Compound  Space group  System  Functional  Result  expt.
DyNi2Sb2  P4/nmm  (101) surface  RPBE  DFT-RPBE adsorption energy E_ads of C 2.61 eV  -
PTeI  P63mc  -  vdW-DF3-opt2  average volume per atom 29.3 Å³/atom  -
CoLaGe  P4/nmm  -  r2SCAN  largest local moment 1.36 Bohr magnetons; absolute value of the spin polarization at E_F 0.0 %  -
Ga2Lu  Imma  -  PBEsol  net magnetic moment μ 0.00 μB/atom  -
SnTi3H(100) surface  Pm-3m  -  r2SCAN+rVV10  surface formation energy 1.86 J m⁻²  -
GaAcGe  P-3m1  -  r2SCAN  average volume per atom 25.9 Å³/atom  -
LuTlTe2  P-3m1  -  r2SCAN+rVV10  average volume per atom 33.5 Å³/atom  -
orthorhombic lithium thioindate  -  -  r2SCAN  average volume per atom 22.9 Å³/atom  volume 22.43 Å³/atom (diffraction)